First-principles data

Task: estimate the PBE result for hexagonal HfWN2 (#187).
Answer: lattice parameter a 2.966 Å, unit-cell edge length c 5.753 Å, theoretical density 14.79 g/cm³, mean nearest-neighbour (NN) spacing 2.195 Å and shortest interatomic distance d_min 2.152 Å

Task: estimate the PBE result for Au2Pb (Fd-3m).
Answer: lattice parameter a 8.110 Å
Measurements on it find a = 7.91 Å (C15 (Cu2Mg type)).

Task: estimate the PBEsol result for a Pb_Al center in triclinic GaAlO3 (#2) (1 out of 6).
Answer: lattice parameter a 3.045 Å, b 5.828 Å, unit-cell edge length c 6.286 Å, mean dopant-site bond length (CN = 6) 2.287 Å and relative variation of the volume per atom 5.842 %

Q: What does r2SCAN give for monoclinic iridium ditelluride (#12)?
A: The lattice parameter a is 20.06 Å, the b is 4.029 Å, the unit-cell edge length c is 5.404 Å, the theoretical density is 10.21 g/cm³, the mean nearest-neighbour (NN) spacing is 2.641 Å and the lattice angle β of the conventional cell is 90.37 °.
In the lab, it shows a = 19.945, b = 3.996, c = 5.313 Å (powder XRD, on the paper's own axes). In the lab, IrTe2 (P-3m1) shows a density of 10.3 g/cm³ (X-ray density).

Task: estimate the PBEsol result for tetragonal CoRu (#123).
Answer: lattice parameter a 2.556 Å, unit-cell edge length c 3.589 Å, theoretical density 11.33 g/cm³, mean nearest-neighbour (NN) spacing 2.547 Å and shortest interatomic distance d_min 2.547 Å

Task: estimate the PBE result for trigonal TaSi3C4 (#156).
Answer: lattice parameter a 3.151 Å, unit-cell edge length c 10.66 Å, theoretical density 5.676 g/cm³, mean nearest-neighbour (NN) spacing 1.928 Å and average distance d_avg from Ta to the 4 nearest atoms 2.079 Å

Task: estimate the PBE+D3(BJ) result for an I_Te center (site 2 of 3) in trigonal W4Se5Te3 (#156) (16.7% I doping).
Answer: lattice parameter a 3.350 Å, unit-cell edge length c 26.41 Å, mean dopant-site bond length (CN = 3) 2.848 Å and relative variation of the volume per atom 0.298 %

Task: estimate the r2SCAN result for triclinic SnPbSi10Ge12 (#1).
Answer: lattice parameter a 6.913 Å, b 8.931 Å and unit-cell edge length c 9.778 Å

Q: What does r2SCAN give for zinc-blende GaN (F-43m)?
A: The lattice parameter a is 4.498 Å, the theoretical density is 6.112 g/cm³, the mean nearest-neighbour (NN) spacing is 1.948 Å and the average distance d_avg from N to the 4 nearest atoms is 1.948 Å.
In the lab, it shows a = 4.52 Å (3C, 298 K) and a density of 6.095 g/cm³ (zincblende).

Q: What does r2SCAN give for monoclinic InGaAl2N4 (#6)?
A: The lattice parameter a is 5.259 Å, the b is 3.220 Å and the unit-cell edge length c is 5.615 Å.

Q: What does PBEsol give for trigonal Cu2GaAlO4 (#164) (at a (0001) biaxial strain of -1.2%)?
A: The lattice parameter a is 2.877 Å and the unit-cell edge length c is 11.42 Å.

Task: estimate the PBE result for a sheet of MgSnBr6.
Answer: lattice parameter a 6.809 Å, mean nearest-neighbour (NN) spacing 2.664 Å, distance between the outermost atomic planes 3.081 Å and average distance d_avg from Br to the 2 nearest atoms 2.679 Å

Q: What does PBE+D3(BJ) give for monoclinic titanium trisulphide (#11)?
A: The lattice parameter a is 4.898 Å, the b is 3.373 Å, the unit-cell edge length c is 8.668 Å, the theoretical density is 3.366 g/cm³, the mean nearest-neighbour (NN) spacing is 2.247 Å and the lattice angle β of the conventional cell is 97.14 °.
As measured, it has a = 4.968, b = 3.401, c = 8.81 Å (295 K, powder X-ray diffraction, on the paper's own axes) and a density of 3.25 g/cm³ (x-ray).

Task: estimate the PBE result for a Te_P center in tetragonal BaCa2PAs (#99) (1 out of 6).
Answer: lattice parameter a 5.038 Å, unit-cell edge length c 7.439 Å, mean dopant-site bond length (CN = 5) 3.109 Å and relative variation of the volume per atom 2.898 %

Task: estimate the PBE+D3(BJ) result for Janus PtSSe (#156).
Answer: lattice parameter a 3.679 Å, unit-cell edge length c 4.692 Å, theoretical density 9.243 g/cm³, mean nearest-neighbour (NN) spacing 2.453 Å and mean interlayer distance 4.692 Å

Q: What does PBEsol give for a Ga_Mg center in rhombohedral MgMnO3 (#148) (1 out of 8)?
A: The lattice parameter a is 4.931 Å, the unit-cell edge length c is 13.64 Å, the mean dopant-site bond length (CN = 6) is 2.034 Å and the relative variation of the volume per atom is -0.098 %.